Calculated properties

In experiments on HgAg2I4 (I-4), the volume is 36.01 Å³/atom (diffraction). With DFT-PBEsol, we obtain for HgAg2I4 (space group I-42m) a V/N of 36 Å³/atom.

With AM05, we obtain for CdInGaSe2Te2 (space group C2) a CBM effective mass of 0.12 mₑ.

Calculations on Ba2Al4Si3As (space group P-4m2) with PET-MAD-S 1.6 (machine-learned potential) yield a bulk modulus K of 60 GPa.

With GFN1-xTB (tight binding), we obtain for Cu2MgCl4 (space group P-42m) a V/N of 23 Å³/atom.

With DFT-PBEsol, we obtain for Ba2Ta2Se2OF2 (space group I4/mmm) (on the lattice of Ba2V2Se2OF2) (remark: doubtful: it relaxed to a cell whose proportions differ from the given one's by over 8%) a minimum optical phonon frequency ω_min at the Γ point (imaginary modes negative) of -83.23 1/cm.

Calculations on hcp gold (space group P6_3/mmc) with BEEF-vdW yield a minimum optical phonon frequency ω_min at the Γ point (imaginary modes negative) of 39.54 1/cm.

With DFT (LDA), we obtain for NbV2In3 (space group C2/m) a density of states within about 0.2 eV of the Fermi energy of 0.826 states/eV per atom.

With DFT-PBEsol, we obtain for Ga3AlAs2P2 (space group Pmm2) (remark: without LO-TO splitting) a highest optical phonon frequency at Γ of 419 1/cm.